Simulation summary

[r2SCAN] KCrSn2O6 in P63/mcm: theoretical energy gap = 2.47 eV
[r²SCAN+U] MgVO2 in I41/amd: largest local moment = 2.19 Bohr magnetons, saturation magnetization = 0.00 T, E(lowest non-FM order) − E(FM) = -228 meV per magnetic atom
[r²SCAN+D4] arsenic tritelluride in P-3m1: density = 6.16 g/cm³, formation energy ΔEcp relative to the most competing phases = 21 meV per atom; vs expt.: As2Te3 (monoclinic, C2/m): density = 6.25 g/cm³
[r²SCAN+U] manganese orthoborate in R3c: magnetization M = 0.00 μB per atom
[r²SCAN+rVV10] In2HfBr6 in Fm-3m: cell volume per atom = 31.3 Å^3/atom
[r²SCAN+rVV10] Rb2NiC2 in P-3m1: shear modulus G = 16 GPa, E = 42 GPa
[r²SCAN+rVV10] CaLaCuSe2S in Cmcm: magnetization M = 0.00 μB per atom
[optB86b-vdW] Na2AgBr3 in P-3m1: formation enthalpy = -1.18 eV per atom
[r²SCAN+rVV10] KH3PO4F in P63: formation enthalpy = -1.91 eV per atom
[PBE] Ba6Fe3Ge5Te5 in R-3m: formation enthalpy = -1.06 eV per atom
[r²SCAN+rVV10] Na3AgO2 in R-3c: cell volume per atom = 15.2 Å^3/atom; vs expt.: Na3AgO2 (Ibam): volume = 14.74 Å³/atom (diffraction)
[r²SCAN+rVV10] TlAgCdTe2 in I-4m2: cell volume per atom = 29.5 Å^3/atom
[r2SCAN] Na3FeO2 in C2/m: density = 2.43 g/cm³, formation energy ΔEcp relative to the most competing phases = 69 meV per atom, cohesive energy (E_coh) = 3.52 eV per atom
[r2SCAN] UTa2C3 in P-3m1 (remark: the magnetic order is undecided): largest local moment = 1.06 Bohr magnetons, saturation magnetization = 0.00 T, magnitude of the spin polarization at the Fermi level = 0.0 %, E(lowest non-FM order) − E(FM) = -0.9 meV per magnetic atom
[PBEsol+DMFT at 600 K, paramagnetic] Rb2CuCoF6 in Cmmm: maximum instantaneous local moment along a single axis (DMFT) = 2.94 Bohr magnetons, largest long-time local moment (z component, paramagnetic DMFT) = 2.9 Bohr magnetons, DMFT band gap in the paramagnetic phase = 4.9 eV
[PBE] RbNbN2 in I-42d: density = 4.27 g/cm³, formation energy ΔEcp relative to the most competing phases = -163 meV per atom, cohesive energy (E_coh) = 5.38 eV per atom
[HSE06] Na2SO4 in I-42m: theoretical energy gap = 6.63 eV
[r2SCAN] Pa3Os2RhP3 in P-6m2: magnetization M = 0.00 μB per atom
[HSE06] Ba2LaInO5 in P-42m: theoretical energy gap = 2.92 eV
[r²SCAN+U] calcium ferrite in P21/m: density = 4.19 g/cm³, formation energy ΔEcp relative to the most competing phases = 45 meV per atom; vs expt.: CaFe2O4 (Pnma): density = 4.68 g/cm³
[r2SCAN] AgAsS2 in Cc: cell volume per atom = 21.4 Å^3/atom; vs expt.: AgAsS2 (R-3): volume = 21.44 Å³/atom (diffraction)
[r2SCAN] LiSbSe2 in Cm: magnetization M = 0.00 μB per atom
[optB86b-vdW] PaSe2Br in P21/m: magnetization M = 0.00 μB per atom
[PBE] magnesium telluride in P42/mnm: cell volume per atom = 36.0 Å^3/atom; vs expt.: MgTe (P63mc): volume = 32.42 Å³/atom (diffraction)
[HSE06] SrPtH2 in R-3m: magnetization M = 0.00 μB per atom
[TASK] cesium hexaiodoplatinate in Fm-3m: theoretical direct–fundamental bandgap difference (TASK) = 0.03 eV
[r²SCAN+U] Ba3Mn2O8 in R-3m: cell volume per atom = 15.6 Å^3/atom; vs expt.: volume = 15.53 Å³/atom (295 K, diffraction)
[r²SCAN+U] lithium manganate in Imma: theoretical minimum direct band gap = 1.06 eV; vs expt.: LiMn2O4 (Fd-3m): band gap = 1.2 eV
[GW (G0W0@r²SCAN)] potassium hydrogen sulfate in P41, start: r²SCAN: theoretical energy gap = 9.44 eV
[r2SCAN] CsKHg2F6 in P63/mmc: theoretical energy gap = 2.15 eV
[HSEsol] GaBS3 in P61: theoretical minimum direct band gap = 3.05 eV, density = 3.46 g/cm³
[r2SCAN] NiIrBe2 in Fm-3m: magnetization M = 0.00 μB per atom